Simulation summary

Task: estimate the r2SCAN result for monoclinic Ge$_{2}$STe (#8) (-1% biaxial strain parallel to (001)).
Answer: lattice constant b 3.962 Å, lattice constant c 13.41 Å, density 5.172 g/cm³, mean distance to the nearest neighbour 2.587 Å, shortest distance from Te to its first shell of neighbours 2.784 Å and longest distance from Te to its first shell of neighbours 3.287 Å

Task: estimate the PBE+D3(BJ) result for lithium formate monohydrate (LiCH$_{3}$O$_{3}$) (remark: doubtful).
Answer: lattice constant b 6.397 Å
Experimentally, LiCH3O3 (Pna21) has a = 9.986, b = 6.488, c = 4.852 Å (single crystal, 290 K, single-crystal X-ray diffraction, on the paper's own axes).

Q: What does PBEsol give for a sheet of AuBr?
A: The lattice constant b is 5.880 Å and the height between the outermost atoms is 4.047 Å.

Task: estimate the PBE result for orthorhombic AuSe$_{2}$ (#58) (remark: doubtful).
Answer: lattice constant b 8.062 Å

Task: estimate the PBE+D3(BJ) result for beta-ReCl$_{4}$ (uniaxial strain ∥ [001]: +2%) (remark: doubtful).
Answer: lattice constant b 6.493 Å
As measured, ReCl4 (P2/c) has a = 6.362, b = 6.273, c = 12.165 Å (X-ray diffraction, on the paper's own axes).

Q: What does PBEsol give for orthorhombic AlB$_{2}$N$_{2}$P (#44)?
A: The lattice constant b is 4.218 Å, the lattice constant c is 14.54 Å, the density is 2.277 g/cm³ and the mean distance to the nearest neighbour is 1.601 Å.

Task: estimate the PBEsol result for baddeleyite-type TiO$_{2}$ (#14) (+3% biaxial strain parallel to (100)).
Answer: lattice constant b 5.012 Å, lattice constant c 5.155 Å, density 4.401 g/cm³, mean distance to the nearest neighbour 1.903 Å and shortest distance from Ti to its first shell of neighbours 1.872 Å
Measurements on unstrained TiO2 (akaogiite, P21/c) find a density of 4.72 g/cm³.

Q: What does PBE give for monoclinic VHf$_{2}$TaO$_{8}$ (#10) (remark: doubtful)?
A: The lattice constant b is 3.163 Å.

Q: What does r2SCAN give for triclinic SiGeO$_{4}$ (#1) (at 4 GPa) (remark: doubtful)?
A: The lattice constant b is 7.285 Å.

Task: estimate the PBEsol result for HfMoO5 (C2/m) (-1.6% uniaxial strain along [100]) (remark: doubtful).
Answer: lattice constant b 7.677 Å, lattice constant c 7.170 Å, density 5.910 g/cm³, shortest distance from Mo to its first shell of neighbours 1.762 Å, longest distance from Mo to its first shell of neighbours 2.024 Å and mean transverse strain 1.403 %

Task: estimate the PBEsol result for orthorhombic LiAs (#19) (at 3 GPa) (remark: doubtful).
Answer: lattice constant b 5.893 Å and lattice constant c 8.685 Å

Q: What does PBEsol give for orthorhombic NaAuCl$_{2}$ (#38) (at 3 GPa)?
A: The lattice constant b is 3.510 Å, the lattice constant c is 11.09 Å, the density is 6.237 g/cm³, the mean distance to the nearest neighbour is 2.636 Å, the shortest distance from Na to its first shell of neighbours is 2.666 Å and the change in volume is -9.763 %.

Task: estimate the r2SCAN+D3(BJ) result for orthorhombic SiSe$_{2}$ (+1.5% biaxial strain parallel to (100)) (remark: doubtful).
Answer: lattice constant b 9.814 Å
Experimentally, SiSe2 (Ibam) has b = 9.669 Å (structure determination, on the paper's own axes).

Q: What does PBE+D3(BJ) give for orthorhombic PbCdO$_{2}$ (#51)?
A: The lattice constant b is 4.918 Å, the density is 9.290 g/cm³ and the mean distance to the nearest neighbour is 2.343 Å.

Task: estimate the LDA result for orthorhombic TiWO$_{5}$ (#38) (-1.5% biaxial strain parallel to (010)) (remark: doubtful: the cells may differ in a second way, such as a distortion that only some of them made, so their differences needn't come from the stated change).
Answer: lattice constant b 3.843 Å, density 5.912 g/cm³, mean distance to the nearest neighbour 1.853 Å, shortest distance from O to its first shell of neighbours 1.819 Å, longest distance from O to its first shell of neighbours 2.047 Å and strain normal to the (010) plane 1.681 %

Task: estimate the LDA result for orthorhombic AuCuO (#67) (remark: doubtful).
Answer: lattice constant b 6.843 Å and longest distance from O to its first shell of neighbours 2.023 Å

Q: What does PBEsol give for monoclinic KCrAs$_{2}$O$_{7}$ (#5) (-3% biaxial strain parallel to (001))?
A: The lattice constant b is 8.129 Å.

Task: estimate the rev-vdW-DF2 result for GaN (Fmm2) (remark: doubtful).
Answer: lattice constant b 6.144 Å

Task: estimate the PBE+D3(BJ) result for PbO (Pmn21) (remark: doubtful).
Answer: lattice constant b 5.952 Å, lattice constant c 3.590 Å and mean distance from the Pb site to its 3 nearest neighbours 2.347 Å

Q: What does PBE give for orthorhombic ZnTiO$_{3}$ (#33) (-1.5% biaxial strain parallel to (001))?
A: The lattice constant b is 5.011 Å, the lattice constant c is 7.788 Å, the density is 5.211 g/cm³, the mean distance to the nearest neighbour is 1.894 Å and the strain normal to the (001) plane is 1.491 %.
Measurements on unstrained ZnTiO3 (R-3) find a density of 5.12 g/cm³ (298 K).

Task: estimate the PBE result for orthorhombic Ba$_{2}$SrTi$_{2}$SnO$_{9}$ (#65) (remark: doubtful).
Answer: lattice constant b 17.15 Å and mean distance from the Sn site to its 6 nearest neighbours 2.062 Å

Q: What does PBEsol give for monoclinic NaFeO$_{2}$ (#12) (-1% biaxial strain parallel to (001)) (remark: doubtful)?
A: The lattice constant b is 2.921 Å.

Q: What does LDA give for monoclinic Pb$_{3}$SnTi$_{2}$O$_{9}$ (#8) (uniaxial strain ∥ [010]: -1%)?
A: The lattice constant b is 5.499 Å.

Q: What does PBE give for monoclinic KNaH$_{2}$S$_{2}$ (#6) (-1.5% biaxial strain parallel to (001))?
A: The lattice constant b is 4.875 Å, the lattice constant c is 6.372 Å, the density is 1.672 g/cm³, the mean distance to the nearest neighbour is 1.860 Å, the shortest distance from H to its first shell of neighbours is 1.355 Å and the longest distance from H to its first shell of neighbours is 1.356 Å.